{"compound": "HgAlGaTe2Se2", "space_group": "P1", "method": "DFT-LDA", "calculated band gap [eV]": 1.15}
{"compound": "intermetallic Au3Ag8", "system": "(100)-oriented film, parent-cubic {510} orientation, thickness of about 9 Å, with replacement of the outermost silver by copper", "method": "HSE06 hybrid DFT", "calculated band gap [eV]": 0.00}
{"compound": "tetragonal intermetallic TaRuCo2", "space_group": "I4/mmm", "system": "(100)-oriented surface, 5.5 Å thick layer", "method": "HSE06 hybrid DFT", "calculated band gap [eV]": 0.00}
{"compound": "monoclinic AuRhGeSeS3", "space_group": "C2/m", "method": "evGW0@r2SCAN", "calculated band gap [eV]": 1.01}
{"compound": "cubic ZnO2 (zinc dioxide)", "space_group": "Pa-3", "method": "HSE12", "calculated band gap [eV]": 5.07, "experimental value": "ZnO2 (Pa-3): band gap 4.6 eV (nanostructure, optical absorption)"}
{"compound": "hexagonal intermetallic ScAgGa", "space_group": "P-62m", "system": "(10-10)-oriented surface, 19.2 Å thick layer", "method": "r2SCAN meta-GGA", "calculated band gap [eV]": 0.00}
{"compound": "1T-palladium diselenide", "method": "HSE06+D3(BJ)", "calculated band gap [eV]": 0.00, "experimental value": "PdSe2 (layered pentagonal, Pbca): band gap 0.49 eV (300 K, photoconductor spectral response)"}
{"compound": "Ca4Au2Ge", "space_group": "R-3m", "system": "(10-11) surface, 8.6 Å film", "method": "HSE06 hybrid DFT", "calculated band gap [eV]": 0.00}
{"compound": "Zr4TiN5", "space_group": "I4/m", "system": "(110) surface, 5.0 Å film", "method": "HSE03", "calculated band gap [eV]": 0.00}
{"compound": "tetragonal intermetallic Sc2RhPd", "space_group": "P4/mmm", "system": "(110)-oriented surface, 9.0 Å thick layer", "method": "HSE06 hybrid DFT", "calculated band gap [eV]": 0.00}
{"compound": "tetragonal intermetallic PdAu4Ag3", "space_group": "I4/mmm", "method": "vdW-DF-cx", "calculated band gap [eV]": 0.00}
{"compound": "hexagonal Zr3MnAl3Si2 (zirconium manganese aluminum silicide)", "space_group": "P-62m", "system": "(10-10)-oriented surface, 22.7 Å thick layer", "method": "HSE06 hybrid DFT", "calculated band gap [eV]": 0.00}
{"compound": "tetragonal Sr2Pd4P3 (strontium palladium phosphide)", "space_group": "I-4m2", "system": "(100)-oriented surface, 6.3 Å thick layer", "method": "HSE06 hybrid DFT", "calculated band gap [eV]": 0.00}
{"compound": "orthorhombic nickel monogermanide", "space_group": "Pnma", "method": "SG4", "calculated band gap [eV]": 0.00}
{"compound": "tetragonal intermetallic La2Rh2Pd", "space_group": "P4/mbm", "method": "HSE06 hybrid DFT", "calculated band gap [eV]": 0.00}
{"compound": "trigonal LiZrSe2 (lithium zirconium selenide)", "space_group": "P-3m1", "system": "(11-20)-oriented surface, 11.0 Å thick layer", "method": "HSE06 hybrid DFT", "calculated band gap [eV]": 0.00}
{"compound": "orthorhombic In4AlPSb4", "space_group": "Imm2", "system": "(100)-oriented surface, 8.9 Å thick layer", "method": "HISS", "calculated band gap [eV]": 1.60}
{"compound": "HfNbCSn", "system": "(10-10)-oriented film, t ≈ 8 Å, outermost Sn atoms replaced with Ge", "method": "DFT (PBEsol)", "calculated band gap [eV]": 0.00}
{"compound": "triclinic intermetallic Ag4Al5", "space_group": "P-1", "system": "(100)-oriented surface, 8.1 Å thick layer", "method": "HSE12", "calculated band gap [eV]": 0.00}
{"compound": "NbMoO4", "space_group": "I-4m2", "system": "(100) surface, 7.9 Å film", "method": "HSE06 hybrid DFT", "calculated band gap [eV]": 0.00}
{"compound": "W3Mo3Al2", "space_group": "R32", "method": "HISS", "calculated band gap [eV]": 0.00}
{"compound": "Zr2V3Ir", "space_group": "P63/mmc", "system": "(10-10) surface, 4.4 Å film", "method": "HSE06 hybrid DFT", "calculated band gap [eV]": 0.00}
{"compound": "hexagonal GaN (gallium mononitride)", "space_group": "P-6m2", "method": "DD-PBE0", "calculated band gap [eV]": 2.59, "experimental value": "GaN (wurtzite, P63mc): band gap 3.4 eV (optical)"}
{"compound": "Sr2Sb2Te", "system": "(101)-oriented film, around 12 Å in thickness, indices relative to the ordered structure's axes, outermost Sb exchanged for Nb", "method": "HSE06 hybrid DFT", "calculated band gap [eV]": 0.00}